Simulation summary

When trigonal ZrSiO4 in P-3m1, #164 is calculated with r2SCAN meta-GGA, the mass density is 2.260 g/cc, the average nearest-neighbor distance is 1.744 angstrom, the unit-cell edge length a is 5.501 angstrom, the cell parameter along the c axis is 10.28 angstrom and the mean Zr-site bond distance (CN = 4) is 1.926 angstrom. Experiment gives ZrSiO4 (zircon, I41/amd) a density of 4.69 g/cm³ (298 K).
When trigonal In2BAlAs4 in P3m1, #156 is calculated with DFT (PBEsol), the mass density is 5.096 g/cc, the average nearest-neighbor distance is 2.388 angstrom, the unit-cell edge length a is 3.985 angstrom, the cell parameter along the c axis is 13.44 angstrom and the mean B-site bond distance (CN = 4) is 2.312 angstrom.
We ran DFT (PBE) on orthorhombic zinc manganese nickel oxide ZnMnNiO4 in Imma, #74 and found that its mass density is 5.573 g/cc, its average nearest-neighbor distance is 1.937 angstrom, its unit-cell edge length a is 5.841 angstrom, its b is 5.849 angstrom, its cell parameter along the c axis is 8.477 angstrom and its mean Mn-site bond distance (CN = 6) is 1.932 angstrom.
We ran r2SCAN+D3(BJ) on tetragonal NbOCl3 in P-42_1m, #113 (uniaxially strained by +3.6% along [100]) and found that its mass density is 3.069 g/cc and its average transverse strain is -0.878 %. Experimentally, unstrained NbOCl3 (P42/mnm) has a density of 3.05 g/cm³.
We ran r2SCAN meta-GGA on zinc-blende CdTe in F-43m (-1% uniaxial strain along [001]) and found that its mass density is 5.663 g/cc, its average nearest-neighbor distance is 2.838 angstrom, its shortest Cd–X distance (X in the first shell) is 2.838 angstrom, its longest Cd bond length in the first coordination shell is 2.838 angstrom and its average transverse strain is 0.407 %. Measurements on unstrained CdTe (zinc blende, F-43m) find a density of 5.8 g/cm³.
We ran r2SCAN meta-GGA on rhombohedral Cd2Ge2N3Br3 in R3, #146 and found that its mass density is 5.907 g/cc, its average nearest-neighbor distance is 2.202 angstrom, its unit-cell edge length a is 5.762 angstrom, its cell parameter along the c axis is 19.12 angstrom and its mean Br-site bond distance (CN = 2) is 2.658 angstrom.
When K2NiF4-type K2CoF4 is calculated with DFT (PBEsol), the mass density is 3.348 g/cc, the average nearest-neighbor distance is 2.177 angstrom, the unit-cell edge length a is 4.049 angstrom, the cell parameter along the c axis is 12.90 angstrom and the mean Co-site bond distance (CN = 6) is 2.014 angstrom. Measurements on it find a density of 3.22 g/cm³ and a = 4.073, c = 13.087 Å (K2NiF4 type).
When tetragonal Sn in P4_32_12, #96 is calculated with DFT (PBE), the mass density is 6.222 g/cc, the average nearest-neighbor distance is 2.914 angstrom, the unit-cell edge length a is 6.883 angstrom, the cell parameter along the c axis is 8.025 angstrom and the mean Sn-site bond distance (CN = 4) is 2.927 angstrom. Experimentally, Sn (white tin, I41/amd) has a density of 7.29 g/cm³ (288 K).
We ran r2SCAN meta-GGA on Zn4GeSiO8 in P3m1 and found that its mass density is 5.307 g/cc, its average nearest-neighbor distance is 1.812 angstrom, its unit-cell edge length a is 5.992 angstrom, its cell parameter along the c axis is 4.933 angstrom and its mean Zn-site bond distance (CN = 6) is 2.138 angstrom.
When orthorhombic hafnium tin oxide HfSn3O8 in Pmmm, #47 is calculated with r2SCAN meta-GGA, the mass density is 7.500 g/cc, the average nearest-neighbor distance is 2.068 angstrom, the unit-cell edge length a is 3.202 angstrom, the b is 6.755 angstrom, the cell parameter along the c axis is 6.782 angstrom and the mean Sn-site bond distance (CN = 6) is 2.071 angstrom.
When the gallium nitride GaN is calculated with DFT (PBE), the mass density is 5.909 g/cc, the average nearest-neighbor distance is 1.968 angstrom, the unit-cell edge length a is 3.219 angstrom, the cell parameter along the c axis is 5.244 angstrom and the mean Ga-site bond distance (CN = 4) is 1.970 angstrom. When it is measured, the density is 6.15 g/cm³ (wurtzite, 300 K) and a = 3.19, c = 5.177 Å (hexagonal, polycrystal, powder X-ray diffraction).
When rhombohedral yttrium indium oxide YIn3O6 in R3, #146 is calculated with DFT-LDA, the mass density is 6.851 g/cc, the average nearest-neighbor distance is 2.125 angstrom, the unit-cell edge length a is 5.525 angstrom, the cell parameter along the c axis is 14.56 angstrom and the mean Y-site bond distance (CN = 6) is 2.255 angstrom.
We ran PBE+D3(BJ) on trigonal hafnium zirconium niobium selenide HfZrNbSe6 in P3m1, #156 and found that its mass density is 6.721 g/cc, its average nearest-neighbor distance is 2.649 angstrom, its unit-cell edge length a is 3.626 angstrom, its cell parameter along the c axis is 18.14 angstrom and its mean Se-site bond distance (CN = 3) is 2.649 angstrom.
When tetragonal tin zinc sulfide SnZnS2 in P-4m2, #115 is calculated with r2SCAN meta-GGA, the mass density is 4.024 g/cc, the average nearest-neighbor distance is 2.470 angstrom, the unit-cell edge length a is 3.988 angstrom, the cell parameter along the c axis is 6.441 angstrom and the mean Sn-site bond distance (CN = 4) is 2.792 angstrom.
We ran DFT (PBE) on cubic perovskite CsPbF3 and found that its mass density is 5.620 g/cc, its average nearest-neighbor distance is 2.651 angstrom, its unit-cell edge length a is 4.896 angstrom and its mean F-site bond distance (CN = 2) is 2.448 angstrom. Experiment gives it a density of 6 g/cm³ and a = 4.803 Å (298 K, neutron powder diffraction).
We ran DFT (PBE) on rhombohedral yttrium lutetium scandium oxide Y2LuScO6 in R3, #146 (R3 ordered phase, 50% dissimilar pairs) and found that its mass density is 5.976 g/cc, its average nearest-neighbor distance is 2.164 angstrom, its unit-cell edge length a is 5.652 angstrom and its cell parameter along the c axis is 29.75 angstrom.